Computed values

RbNbCl₃ (space group P-6m2); HSE06; theoretical Eg (direct) 2.05 eV
HgTe (space group Pnma); HSE06; theoretical Eg (direct) 1.51 eV [experimental value: HgTe (zincblende, F-43m): band gap 0.0 eV (298 K, zero-gap, direct)]
LuMgNiAl₃ (space group Cmcm); PBE; volume 17.8 Å³ per atom
RbHgAs (space group P6₃/mmc); HSEsol; volume 31.5 Å³ per atom
TiRuOsGe (space group P4/nmm); r2SCAN; E_f -0.60 eV/atom
YUS2 (space group R-3m); r2SCAN; largest local moment 2.44 Bohr magnetons; magnetisation μ0M 0.40 T; spin polarization ratio at the Fermi energy (absolute value) 24 %; E(lowest non-FM order) − E(FM) 9 meV per magnetic atom
defect chalcopyrite ZnIn₂Te₄; r2SCAN with spin-orbit coupling; ΔSO (r2SCAN+SOC) 0.808 eV; VB-edge spin splitting Δv from r2SCAN 2 meV; αR (VBM, r2SCAN) 0.21 eV Å; conduction-band-edge spin splitting calculated with r²SCAN 2 meV; CBM Rashba splitting parameter calculated with r²SCAN 0.28 eV Å
ScCuSi (space group Pnma); PBE; magnetic moment per atom 0.00 Bohr magnetons per atom
KNaFe2O4 (space group P21); PBE; E_f -1.52 eV/atom
Hf5Sn3 (space group P63/mcm); r2SCAN; volume 21.8 Å³ per atom [experimental value: volume 21.79 Å³/atom (diffraction)]
FeCrF₆ (space group R-3); r2SCAN; ρ 3.83 g/cc; energy above the lowest-energy combination of other phases 2 meV per atom; cohesive energy (E_coh) 4.54 eV/atom
UPtGe (space group P6₃/mmc); r2SCAN; volume 20.6 Å³ per atom [experimental value: UPtGe (Imm2): volume 19.49 Å³/atom (diffraction)]